Computed values

Within r²SCAN+SOC, TlGdTe2 (space group R-3m) is found to have a magnetocrystalline anisotropy K of 0.13 MJ/m³ and a MCA energy of 0.11 meV per magnetic atom.
Ti3Mn4Ga (space group P4/mmm) was studied in r²SCAN, where its formation energy relative to the convex hull equals 59 meV atom⁻¹.
The Mössbauer hyperfine parameters of 197Au in HoAu2 (space group I4/mmm) was studied in r²SCAN, where its QS(Au) equals -1.28 mm/s, its EFG tensor eigenvalue Vzz for Au equals -12.1 ×10²¹ V/m² and its Au-site field-gradient asymmetry parameter equals 0.00.
Within r²SCAN+rVV10 with HSE06 band edges, a substitutional F impurity at the O site in C16H10Cl4O6Zn (space group P-1) (2i site at (0.03, 0.97, 0.68)) (remark: further charges may be stable) is found to have a classical nonradiative multiphonon (NMP) barrier for electron capture in charge state +1 of 0.36 eV.
Within r²SCAN, the Mössbauer hyperfine parameters of 197Au in Cu3Au3Ga2 (space group R32) is found to have a QS(Au) of -2.08 mm/s, an EFG tensor eigenvalue Vzz for Au of -19.4 ×10²¹ V/m² and an Au-site field-gradient asymmetry parameter of 0.25.
Within r²SCAN+SOC, Zr6MnS2 (space group P-62m) is found to have a Mn orbital magnetic moment (spin quantization axis along [120]) of 0.002 μ_B and an orbital moment per Mn atom (M ∥ c) of 0.002 μ_B.
Sr5BiP2 (space group I4/mcm) was studied in r²SCAN+rVV10, where its atomic volume equals 32.5 Å³ per atom.
CaAu2In4 (space group Cmmm) was studied in r²SCAN, where its EFG tensor eigenvalue Vzz for Au equals -22.3 ×10²¹ V/m² and its Au-site field-gradient asymmetry parameter equals 0.25.
Na2LaNpS4 (space group P2/m) was studied in r²SCAN, where its La-site field-gradient asymmetry parameter equals 0.23.
Ti4TaCo5 (space group P4/mmm) was studied in r²SCAN+SOC, where its magnetocrystalline anisotropy K equals -0.84 MJ/m³ and its MCA energy equals -0.14 meV per magnetic atom.
Within r²SCAN, the 193Ir Mössbauer spectrum of LaIr3Si2 (space group P6/mmm) is found to have a QS(Ir) of 1.64 mm/s, an EFG tensor eigenvalue Vzz for Ir of 10.0 ×10²¹ V/m² and an Ir-site field-gradient asymmetry parameter of 0.62.
Within G₀W₀@r²SCAN, plus r²SCAN's shift by spin-orbit coupling, KCu3S2 (space group C2/m) (on the r2SCAN structure) is found to have a theoretical Eg of 1.53 eV. Experimentally, KCu3S2 (C2/m) has a band gap of 1.46 eV (powder, UV-vis absorption).
Within r²SCAN+SOC, AgMnF4 (space group P21/c) is found to have a magnetocrystalline anisotropy K of 0.33 MJ/m³, a MCA energy of 0.16 meV per magnetic atom, an anisotropy field of 1.4 T, a magnetic hardness parameter of 1.08 and an upper limit of the energy product of 71 kJ/m³.
MnIrAl2 (space group I4/mmm) was studied in r²SCAN+SOC, where its orbital moment per Mn atom (M ∥ c) equals 0.069 μ_B and its Mn orbital magnetic moment (spin quantization axis along a) equals 0.042 μ_B.
Within r²SCAN, the Mössbauer hyperfine parameters of 193Ir in CaIrZn11 (space group C2/m) is found to have a QS(Ir) of -0.28 mm/s, an EFG tensor eigenvalue Vzz for Ir of -1.73 ×10²¹ V/m² and an Ir-site field-gradient asymmetry parameter of 0.50.
Within r²SCAN+SOC, CrB-type YCo is found to have a magnetocrystalline anisotropy K of 0.014 MJ/m³ and a MCA energy of 0.0036 meV per magnetic atom.
Within r²SCAN, PdAu2In2 (space group R-3m) is found to have an EFG tensor eigenvalue Vzz for Au of 2.60 ×10²¹ V/m² and an Au-site field-gradient asymmetry parameter of 0.00.
In2GaVO6 (space group R3) was studied in r²SCAN+SOC, where its μ_orb of V (spins ∥ [0.10 0.05 1]) equals -0.025 μ_B and its μ_orb of V (spins ∥ [0.01 1 0]) equals -0.035 μ_B.
Sr on the Bi site in SrBiO2Br (space group Cmcm) (in the growth limit that most favours this defect) was studied in r²SCAN with HSE06 band edges (remark: further charges may be stable), where its formation energy ΔEf with the Fermi level at the center of the bandgap equals -0.21 eV.
Within r²SCAN+SOC, electrons in IrGa2 (space group Cmcm) (remark: The undoped crystal's own electrons and holes change the coefficient by 10 μV/K or more up to 10²¹ per cm³ at 300 K, up to 10²¹ at 600 K and up to 10²¹ at 900 K, and the second set's often at heavier doping and lower temperature too. Those values, of which some even have their sign reversed, hang on the overlap, and on giving electrons and holes the same relaxation time. HSE06 gives these bands no gap) is found to have a Seebeck coefficient at 900 K and a carrier concentration of 1e+18 cm⁻³ of 3 μV K⁻¹, a Seebeck coefficient at 900 K and a carrier concentration of 1e+19 cm⁻³ of 3 μV K⁻¹ and a Seebeck coefficient at 900 K and a carrier concentration of 1e+21 cm⁻³ of 7 μV K⁻¹.
Eu2Si5N8 (space group Pmn21) was studied in r²SCAN+U, where its T_Curie equals 20 K, its T_ord (mean field) equals 43 K, its paramagnetic Curie–Weiss temperature equals 43 K, its total magnon bandwidth W_mag equals 6.1 meV, its magnon stiffness equals 4.2 meV Å² and its Aex equals 0.13 pJ/m. Experiment gives Eu2Si5N8 (Pmn21) a Curie temperature of 13 K (magnetic susceptibility).
Nb2CoPt9 (space group P4/mmm) was studied in r²SCAN+SOC, where its magnetocrystalline anisotropy K equals 0.55 MJ/m³ and its MCA energy equals 0.63 meV per magnetic atom.
Within HSE06+SOC, valence-band holes in SrP8N14 (space group Cmcm) is found to have a Seebeck coefficient at 600 K and a carrier concentration of 1e+18 cm⁻³ of 700 μV K⁻¹, a Seebeck coefficient at 600 K and a carrier concentration of 1e+19 cm⁻³ of 502 μV K⁻¹, a Seebeck coefficient at 600 K and a carrier concentration of 1e+20 cm⁻³ of 305 μV K⁻¹ and a Seebeck coefficient at 600 K and a carrier concentration of 1e+21 cm⁻³ of 113 μV K⁻¹.
Ti3MnB4 (space group Pmmm) was studied in r²SCAN+SOC, where its m_orb(Mn) for M ∥ b equals 0.010 μ_B and its orbital moment per Mn atom (M ∥ c) equals 0.010 μ_B.
Within r²SCAN+rVV10, the Mössbauer hyperfine parameters of 121Sb in SrLa2Sb2 (space group P4/mbm) is found to have a Sb quadrupole coupling constant of 0.64 mm/s, an EFG tensor eigenvalue Vzz for Sb of -1.47 ×10²¹ V/m² and a Sb-site field-gradient asymmetry parameter of 0.51.
Within r²SCAN+rVV10 shifted to the HSE06 gap, HgZnCl2 (space group I4/mcm) is found to have a refractive index at 589 nm of 1.75.
Within r²SCAN+SOC, TiV7 (space group R-3m) is found to have a magnetocrystalline anisotropy K of -0.018 MJ/m³ and a MCA energy of -0.0018 meV per magnetic atom.
Within r²SCAN, the Mössbauer hyperfine parameters of 197Au in NbIrAuZn (space group P4mm) is found to have a QS(Au) of -0.77 mm/s, an EFG tensor eigenvalue Vzz for Au of -7.23 ×10²¹ V/m² and an Au-site field-gradient asymmetry parameter of 0.00.
FeF4 (space group P21/c) was studied in r²SCAN+SOC, where its μ_orb of Fe (spins ∥ [0.05 0 1]) equals 0.002 μ_B and its m_orb(Fe) for M ∥ b equals 0.003 μ_B.
A missing Zn atom in MgZnO2 (space group P3m1) was studied in HSE, where its (0/2+) charge transition level above the VBM equals 0.56 eV.
Within r²SCAN, Rb2BaOsO4 (space group I-4) is found to have an unsigned quadrupole coupling constant (QCC) of Os of 652 MHz, a maximum osmium nuclear quadrupole resonance (NQR) frequency of 326 MHz and an O-site field-gradient asymmetry parameter of 0.33.
Within r²SCAN+rVV10, Na2CuAuBr6 (space group P1) is found to have an unsigned quadrupole coupling constant (QCC) of Au of 35.9 MHz and a maximum gold nuclear quadrupole resonance (NQR) frequency of 19.8 MHz.